At the DD-PBE0 level, barium nickelate in P63mc shows a theoretical band gap of 2.9 eV.
At the PET-OMat-S (machine-learned potential) level, CdMgSSe in R3m shows a formation energy of -1.0 eV per atom.
At the HSE06+D3(BJ) level, HfTiSn2S8 in P3m1 shows a theoretical band gap of 1.4 eV.
At the MACE-MPA-0 (machine-learned potential) level, thallium(I) telluride in P-3m1 shows a volume of 39 Å³ per atom. Experimentally, Tl2Te (C2/c) has a volume of 32.68 Å³/atom (293 K, diffraction).
According to PBEsol+D3, C10H6Al2F4N4 in C2/m (remark: doubtful: it includes the strain energy of another functional's geometry) has a formation energy of -0.5 eV per atom.
At the HSE06 level, Y2GdScS6 in C2/m shows a largest spin moment on one atom of 6.862 μB.
At the MS1 level, Ruddlesden-Popper Ba2ZrO4 shows a volume of 17 Å³ per atom. Measurements on it find a volume of 17.16 Å³/atom (diffraction).
At the MGGAC level, BaAgPSe4 in I-4 shows a median energy of the optical transitions of 6.210 eV.
At the PET-OMat-S (machine-learned potential) level, Mn2FeGaN in P4/mmm (remark: doubtful: it relaxed to a cell whose proportions differ from the given one's by over 8%) shows a lowest optical phonon at the zone centre (negative if imaginary) of 117.9 cm⁻¹.
At the PBEsol level, rocksalt uranium antimonide shows a density of states within about 0.2 eV of the Fermi level of 3.695 states/eV per atom, a mean Fermi velocity of 0.898 10⁵ m/s, a spin polarisation near the Fermi level of 86.15 %, an elastic constant C11 of 205.8 GPa, an elastic constant C12 of 16.37 GPa and an elastic constant C44 of -8.17 GPa.
At the HSE06 level, Ba3La6CoCu2 in P-31m (P-31m order with 67% unlike pairs) shows a density of states within about 0.4 eV of the Fermi level of 1.305 states/eV per atom.
According to r2SCAN, Ba3SiS4O in R3m (at 1.5 GPa) has a theoretical band gap of 3.3 eV.
At the r2SCAN level, fcc silver (-0.75% equibiaxial strain in (110)) shows a density of 10.44 g/cm³, a mean distance to the nearest neighbour of 2.881 Å, a shortest distance from Ag to its first shell of neighbours of 2.881 Å, a longest distance from Ag to its first shell of neighbours of 2.925 Å and a strain normal to the (110) plane of 0.765 %. When unstrained Ag (cubic close-packed, Fm-3m) is measured, the density is 10.5 g/cm³.
At the HSE06 level, W6Fe7 in R-3m shows a theoretical band gap of 0.0 eV.
According to PBEsol, Ca2PtAu in Amm2 (+1.2% [100] uniaxial strain) has a volume of 23 Å³ per atom.
According to PET-OMat-S (machine-learned potential), Mg4As2N in I4/mmm has an elastic constant C44 of 9.02 GPa, a Poisson's ratio (Hill average) of 0.362, a longitudinal speed of sound in a polycrystal of 5.279 km/s, a transverse speed of sound in a polycrystal of 2.454 km/s and an elastic Debye temperature of 318.2 K.
According to PBEsol, ordered Hg0.25Zn0.75S in Amm2 (atomic ordering with Ima2 symmetry) has a volume of 21 Å³ per atom.
According to PBEsol, V4Co5Sb5 in I-4 (remark: doubtful) has a hole mass (harmonic mean over directions) of 1.723 m_e.
According to r²SCAN+rVV10, V3CrC4 in P4/mmm (remark: doubtful: it includes the strain energy of another functional's geometry) has a formation energy of -0.4 eV per atom.
According to optPBE-vdW, Ta5Cr2 in R-3m has a density of states within about 0.2 eV of the Fermi level of 1.129 states/eV per atom.
At the PBEsol level, SrSiV2O8 in P-3m1 shows a formation energy of -2.7 eV per atom.
At the MACE-MPA-0 (machine-learned potential) level, Ba2RuCdO6 in Fm-3m shows a shear modulus (Hill average) of 45.37 GPa, a Young's modulus (Hill average) of 119.6 GPa, an elastic constant C11 of 178.1 GPa, an elastic constant C12 of 74.93 GPa, an elastic constant C44 of 41.65 GPa and a Poisson's ratio (Hill average) of 0.318.
According to PBEsol, RhCoInAl in F-43m has a lowest optical phonon at the zone centre (negative if imaginary) of 173.4 cm⁻¹.
According to HSE06+D3(BJ), C2H6Cl5TaSe in Cmc21 (remark: doubtful) has an electron effective mass of 4.67 electron masses.